crystal & space group & system & theory & remark & result & experiment \\
\hline
(11$\bar{2}$0) C$_{4}$NbTa$_{2}$Ti surface & R3m, No. 160 & t$_{film}$ = 6.3 Å & PBE & - & average distance from each atom to its closest neighbor 2.106 Å; film thickness (nucleus to nucleus) 4.762 Å; minimum distance between any two atoms 2.040 Å & - \\
HfN$_{4}$Ti$_{2}$Zr & Pmmm, No. 47 & neutral hafnium monovacancy (V$_{\mathrm{Hf}}$), 32-atom supercell, referenced to the pure elements & PBEsol & - & energy of formation 4.13 eV & - \\
MoS$_{2}$Se$_{2}$Ta & P$\bar{6}$m2, No. 187 & phosphorus-on-sulfur substitution (P$_{\mathrm{S}}$), 1/8 substitution & PBE+D3(BJ) & - & DOS within ~0.4 eV of E$_{F}$ 0.414 states/eV per atom & - \\
(010) BaPb surface & Cmcm, No. 63 & t$_{film}$ = 6.5 Å & PW91 & doubtful: it includes the strain energy of another functional's geometry & surface energy per unit area 0.26 J/m2 & - \\
GePd$_{2}$Pt$_{2}$Si$_{3}$ & Pm, No. 6 & gallium-on-germanium substitution (Ga$_{\mathrm{Ge}}$), 1/4 substitution & PBEsol & - & energy of substitution -0.57 eV & - \\
(010) Si$_{4}$VW surface & Cmmm, No. 65 & t$_{film}$ = 7.8 Å & PBE+rVV10L & - & work function 4.37 eV & - \\
(10$\bar{1}$0) 4H-metallic silver surface & - & t$_{film}$ = 10.2 Å & SCC-DFTB (tight binding) & - & surface energy per unit area 1.14 J/m2 & Ag (Fm-3m): mean surface energy 1.14 J/m² \\
NbO$_{5}$Ta & Pm, No. 6 & neutral hydrogen in an interstitial position (H$_{\mathrm{i}}$), supercell of 28 atoms & PBE & - & largest host-atom relaxation distance 0.036 Å & - \\
GeSiO4 & P21/c & (010) surface, 6.5 Å film & LDA & - & electron affinity χ 5.79 eV & - \\
Fe$_{6}$PdPt & P4/mmm, No. 123 & nickel-on-iron substitution (Ni$_{\mathrm{Fe}}$) (site 2 of 2), 1/24 substitution & PBEsol & - & DOS within ~0.4 eV of E$_{F}$ 1.089 states/eV per atom; spin polarization around the Fermi energy -40.35 %; net magnetic moment of the simulation cell (spin only) 64.39 μ_B; largest single-site spin moment (m$_{max}$) 2.700 μ_B & - \\
PbSnSe2 & R-3m & In substituting for Pb, 1 in 7 & LDA & - & a-axis lattice constant 4.206 Å; length of lattice vector c 20.76 Å; average distance from the dopant site to its 6 nearest neighbors 2.982 Å; volume change per atom -0.386 % & - \\
Mg2AgZn & Fm-3m & - & PBE+D3(BJ) & - & DOS within ~0.2 eV of E$_{F}$ 0.285 states/eV per atom; mean magnitude of the group velocity on the Fermi surface 12.44 10⁵ m/s & - \\
(0001) CdSc$_{3}$ surface & P6$_{3}$/mmc, No. 194 & t$_{film}$ = 13.0 Å & PBE & - & DOS within ~0.2 eV of E$_{F}$ 1.749 states/eV per atom & - \\
Lu2Si2O7 & C2/m & (110) surface, 10.7 Å film & PBE & - & surface energy per unit area 0.94 J/m2 & - \\
(100) Ni$_{3}$Pd surface & Pmmn, No. 59 & t$_{film}$ = 6.3 Å & PBE & - & average distance from each atom to its closest neighbor 2.519 Å; film thickness (nucleus to nucleus) 4.324 Å; minimum distance between any two atoms 2.499 Å & - \\
(100) Al$_{3}$Sn surface & I4/mmm, No. 139 & t$_{film}$ = 10.6 Å & revPBE+SOC & - & DOS within ~0.2 eV of E$_{F}$ 0.401 states/eV per atom & - \\
PdTe$_{2}$ (palladium ditelluride) & P$\bar{3}$m1, No. 164 & neutral palladium monovacancy (V$_{\mathrm{Pd}}$), supercell of 27 atoms & PBE & - & DOS within ~0.4 eV of E$_{F}$ 0.468 states/eV per atom & - \\
(100) CoRuSi$_{2}$ surface & P2$_{1}$, No. 4 & t$_{film}$ = 9.1 Å & optB88-vdW & - & DOS within ~0.2 eV of E$_{F}$ 0.484 states/eV per atom; largest single-site spin moment (m$_{max}$) 0.003 μ_B & - \\
GaAs (gallium monoarsenide) & - & thin film exposing the (10$\bar{1}$0) face, about 10 Å thick, with antimony in place of the outermost arsenic & HSE06@PBE & doubtful: the step to a band edge, which was taken from another method's bands, may not hold here & theoretical minimum direct energy gap 1.034 eV & - \\
Br$_{2}$N$_{2}$NbSc & - & carbon-on-nitrogen substitution (C$_{\mathrm{N}}$) (site 2 of 2) in a sheet, with 25% carbon & PBE & doubtful & work function 6.81 eV & - \\
WP (tungsten monophosphide) & - & thin film exposing the (11$\bar{2}$0) face, roughly 10 angstroms thick & optB88-vdW & - & work function 5.03 eV & - \\
(11$\bar{2}$0) PbSSnTe surface & R3m, No. 160 & t$_{film}$ = 8.6 Å & HSE06 & - & theoretical minimum direct energy gap 1.420 eV & - \\
ThSi$_{2}$ (thorium disilicide) & I4$_{1}$/amd, No. 141 & (110) facet, t$_{film}$ = 7.2 Å & LDA & - & DOS within ~0.2 eV of E$_{F}$ 0.534 states/eV per atom & - \\
Ge$_{2}$S$_{3}$Sn$_{2}$Te$_{3}$ & P2$_{1}$, No. 4 & - & rVV10 & - & crystal density 4.731 g cm⁻³; average distance from each atom to its closest neighbor 2.477 Å; a-axis lattice constant 7.599 Å; b lattice parameter 10.88 Å; length of lattice vector c 7.602 Å; angle β between the conventional lattice vectors a and c 105.8 degrees & - \\
MoS$_{3}$SeTa & P3m1, No. 156 & arsenic-on-sulfur substitution (As$_{\mathrm{S}}$) (site 3 of 3), with 8.33% arsenic & vdW-DF-cx & doubtful: the average over energy may be far from the value at the Fermi level itself, and can even change the other way & DOS within ~0.4 eV of E$_{F}$ 0.386 states/eV per atom & - \\
(11$\bar{2}$0) GeSi$_{3}$ surface & P3m1, No. 156 & 5.8-Å-thick slab passivated with hydrogen & PBEsol & - & electron affinity χ 3.05 eV & - \\
HgS$_{2}$Sn & R3m, No. 160 & - & PET-OMAD-S (machine-learned potential) & doubtful: it includes the strain energy of another functional's geometry & E$_{form}$ -0.22 eV per atom & - \\
rhombohedral boron nitride & - & two-dimensional crystal, 2-layer stack & non-SCC DFTB+LJ (tight binding) & - & CBM effective mass 0.53 m_e & - \\
H$_{4}$Li$_{3}$Na & Pm$\bar{3}$m, No. 221 & neutral lithium monovacancy (V$_{\mathrm{Li}}$), supercell of 32 atoms & r2SCAN & - & average outward displacement of the defect's nearest neighbors 0.234 Å; largest host-atom relaxation distance 0.263 Å & - \\
NbSe2 & - & sheet, under +2.4% of biaxial strain in its plane & PBE & - & work function 5.60 eV & - \\
scheelite-type PbWO4 & I41/a & - & PBEsol & - & average volume per atom 14.6 Å3/atom & volume 15.28 Å³/atom (diffraction) \\
CoSbS & P213 & - & PBEsol & - & a-axis lattice constant 5.754 Å; crystal density 7.416 g cm⁻³; average distance from each atom to its closest neighbor 2.355 Å; avg. distance from Sb to its 4 NNs 2.501 Å & a = 5.844 Å (ullmannite type, 298 K, high-pressure modification), density 7.08 g/cm³ (ullmannite type, high-pressure modification, 298 K, X-ray density) \\